Volume: calculated and measured

C4O8N8Cl4 (P21/c): experiment: 14.42 Å³/atom (150 K, diffraction) | calculated: r2SCAN+rVV10 13.78 Å³/atom
CoHPO3·H2O (Pca21): experiment: 10.02 Å³/atom (diffraction) | calculated: r2SCAN+U+rVV10 9.78 Å³/atom; r2SCAN+rVV10 9.72 Å³/atom
NaZn4As3 (R-3m): experiment: 20.61 Å³/atom (200 K, diffraction) | calculated: hybrid DFT (HSE06) 20.58 Å³/atom; DFT (PBEsol) 19.88 Å³/atom; DFT (r2SCAN) 20.21 Å³/atom
C5H9ClI5N5O (P-1): experiment: 16.88 Å³/atom (293 K, diffraction) | calculated: r2SCAN+rVV10 16.31 Å³/atom
Cs2AgF4 (I4/mmm): experiment: 21.27 Å³/atom (diffraction) | calculated: DFT (r2SCAN) 20.66 Å³/atom; DFT (LDA) 19.24 Å³/atom; DFT (PBEsol) 20.31 Å³/atom
C6H5Cl3KNO5Ru (P-1): experiment: 14.51 Å³/atom (200 K, diffraction) | calculated: r2SCAN+rVV10 13.92 Å³/atom
Ag3O (P-31m): experiment: 15.16 Å³/atom (diffraction) | calculated: DFT (PBEsol) 14.77 Å³/atom; DFT (PBE) 15.77 Å³/atom; hybrid DFT (HSE06) 15.55 Å³/atom
LiMgVO4 (Cmcm): experiment: 10.80 Å³/atom (293 K, diffraction) | calculated: DFT (PBEsol) 10.7 Å³/atom; DFT (r2SCAN) 10.7 Å³/atom; hybrid DFT (HSE06) 10.7 Å³/atom
CuGaI4 (I-4): experiment: 35.91 Å³/atom (diffraction) | calculated: DFT (LDA) 32.69 Å³/atom; DFT (r2SCAN) 37.85 Å³/atom; DFT (PBE) 41.45 Å³/atom
schiavinatoite (NbBO4): experiment: 8.81 Å³/atom (diffraction) | calculated: DFT (PBE) 9.064 Å³/atom; DFT (LDA) 8.646 Å³/atom; DFT (r2SCAN) 8.88 Å³/atom
C14H8S2 (P21/c): experiment: 11.02 Å³/atom (123 K, diffraction); 11.53 Å³/atom (293 K, diffraction) | calculated: SevenNet-l3i5+D3(BJ) (machine-learned potential) 11.25 Å³/atom; r2SCAN+rVV10 10.7 Å³/atom; DFT (LDA) 9.992 Å³/atom
C6H12MnO14P2 (P-1): experiment: 9.82 Å³/atom (diffraction) | calculated: r2SCAN+U+rVV10 9.25 Å³/atom
RbHPO3F (P21/c): experiment: 15.12 Å³/atom (diffraction) | calculated: DFT (r2SCAN) 15.17 Å³/atom
CsFe2Sb2 (I4/mmm): experiment: 24.62 Å³/atom (diffraction) | calculated: DFT (PBEsol) 24.02 Å³/atom
CaCuIn2 (Cmcm): experiment: 22.09 Å³/atom (diffraction) | calculated: DFT (r2SCAN) 22.12 Å³/atom; DFT (PBE) 22.81 Å³/atom; DFT (PBEsol) 21.51 Å³/atom
BaBOF3 (P21/c): experiment: 12.93 Å³/atom (296 K, diffraction) | calculated: DFT (r2SCAN) 12.96 Å³/atom; rev-vdW-DF2 12.97 Å³/atom